Compound  Symmetry  Case  Theory  Remark  Result  measured
infinite-layer CuCaO<sub>2</sub>  -  +2% biaxial strain in the (100) plane  PBE+D3(BJ)  doubtful  mean in-plane stress σ<sub>∥</sub> (positive = tensile) 4.091 GPa  -
α-KHF<sub>2</sub>  -  -  GGA-PBEsol  -  E<sub>f</sub> -2.3 eV/atom  formation enthalpy = -221.72 kcal/mol (α, 298 K)
Ru<sub>5</sub>Ir  No. 187  -  GGA-PBE  -  electronic DOS in a window of about ±0.2 eV centered on the Fermi energy 0.859 states/eV per atom  -
zinc-blende BN  -  -1.2% uniaxial strain along [110]  GW (G0W0 from PBE)  -  calculated direct gap E<sub>g</sub>,dir 10.87 eV  BN (hexagonal (h-BN), P63/mmc): smallest direct gap = 6.4 eV (film, 300 K, photocurrent spectroscopy)
BaAlGeH  P3m1  -1.6% uniaxial strain along [0001]  SevenNet-0 (machine-learned potential)  -  volume per atom 22 Å^3/atom  unstrained BaAlGeH (P3m1): volume = 21.32 Å³/atom (300 K, diffraction)
TaNb2B6  R-3m  -  GGA-PBE  -  incompressibility 295 GPa  -
ScNaSe<sub>2</sub>  No. 166  -  GGA-PBEsol  -  volume per atom 22 Å^3/atom  -
AlB2-type TiB2  P6/mmm  -  GGA-PBEsol  -  volume per atom 8 Å^3/atom  volume = 8.55 Å³/atom (diffraction)
wurtzite BeO  -  -  PBE+D3(BJ)  -  E<sub>f</sub> -2.8 eV/atom  formation enthalpy = -145.4 kcal/mol (α, 298 K)
Ge<sub>3</sub>Si  No. 115  -  PET-OMAD-S (machine-learned potential)  -  single-crystal elastic constant C44 53.03 GPa; ν (Hill average) 0.247; theoretical Vickers hardness (H<sub>v</sub>, empirical model) 6.450 GPa; speed of sound (longitudinal, polycrystalline) 5.226 km s⁻¹; polycrystalline transverse sound velocity 3.031 km s⁻¹; θ<sub>D</sub> from the mean sound velocity 357.6 K  -
LiAsF<sub>6</sub>  No. 148  -  GW (G0W0 from PBEsol)  -  calculated E<sub>g</sub> 10.3 eV  -
LT-PtTiGe  -  -  HSE03  -  calculated direct gap E<sub>g</sub>,dir 2.395 eV  -
rock-salt KF  -  -  PBE0@PBE  -  calculated E<sub>g</sub> 9.2 eV  band gap = 10.7 eV (rocksalt)
chalcopyrite CdGeP<sub>2</sub>  -  -  PET-OMAD-S (machine-learned potential)  -  E<sub>f</sub> -0.1 eV/atom  formation enthalpy = -97.2 kJ/mol
MgGeN<sub>2</sub>  No. 166  -  HSE06@PBE  -  calculated E<sub>g</sub> 3.6 eV  MgGeN2 (Pna21): band gap = 4.28 eV (film, optical transmittance)
SnSiGe2  P-4m2  -  GGA-PBEsol  -  E<sub>f</sub> 0.1 eV/atom  -